Hf4Fe3Rh (P4/mmm) / MACE-MPA-0 (machine-learned potential) / volume: 15.9 Å³ per atom
FeCdSn5 (Ama2) / PET-OMat-S (machine-learned potential) / volume: 24.5 Å³ per atom
AuGaSnSe4 (I-4) / MACE-MPA-0 (machine-learned potential) / volume: 27.6 Å³ per atom
MgGeO3 (Pbca), -1.5% biaxial strain in the (001) plane / HSE06 / volume: 11.1 Å³ per atom; vs observed: unstrained MgGeO3 (C2/c): volume = 10.88 Å³/atom (293 K, diffraction)
scandium sesquioxide (Pbca) / HSE06 / volume: 11.4 Å³ per atom; vs observed: Sc2O3 (Ia-3): volume = 11.92 Å³/atom (diffraction)
hafnium tungstate (P-3m1) / rev-vdW-DF2 / volume: 16.2 Å³ per atom
La2Zn5Sn3 (P-4m2) / r2SCAN+SOC / volume: 22.8 Å³ per atom
Ge3S4Te2 (P3m1) / r2SCAN+D3(BJ) / volume: 22.2 Å³ per atom
Ga3In4As4Sb3 (R3m), biaxial ε∥ = -1%, (0001) plane / GGA-PBEsol / volume: 28.0 Å³ per atom
Y2TaN3O (Immm) / GGA-PBEsol / volume: 13.4 Å³ per atom
TiNiCo2 (P4/mmm) / AM05 / volume: 11.1 Å³ per atom
C8H32N4O16P4 (I-4), at 1 GPa / HSE06+D3(BJ) / volume: 8.3 Å³ per atom
In3Al2N5 (R-3m) / WC / volume: 11.1 Å³ per atom
RbTaCl6 (R-3m) / PET-MAD-S 1.6 (machine-learned potential) / volume: 29.2 Å³ per atom
ordered Ta0.5Nb0.5As (Imm2) / GGA-PBEsol / volume: 17.1 Å³ per atom
ordered Ba0.25Sr0.75PtTe (C2/m) / HSE06 / volume: 27.1 Å³ per atom
Pd6In2SnSb (P-6m2) / r²SCAN / volume: 18.9 Å³ per atom
PuIn3 (Pm-3m) / GGA-PBEsol (remark: not the ground state) / volume: 24.0 Å³ per atom
ordered AuAl0.5Ga0.5O2 (R-3m) / HISS / volume: 11.4 Å³ per atom
Ag2GeS3 (Cmc2_1), biaxial ε∥ = +1.6%, (100) plane / GGA-PBEsol / volume: 21.8 Å³ per atom; vs observed: unstrained Ag2GeS3 (Cmc21): volume = 22.06 Å³/atom (diffraction)
CH8N4O4S (P-1) / MACE-MPA-0+D3(BJ) (machine-learned potential) / volume: 9.6 Å³ per atom
ScVIr6 (P4/mmm) / PET-OMat-S (machine-learned potential) / volume: 14.7 Å³ per atom
La4AgSe7 (C2/m) / SevenNet-0 (machine-learned potential) / volume: 28.5 Å³ per atom
Hg4Cd2SeTe5 (Cm) / r²SCAN / volume: 34.4 Å³ per atom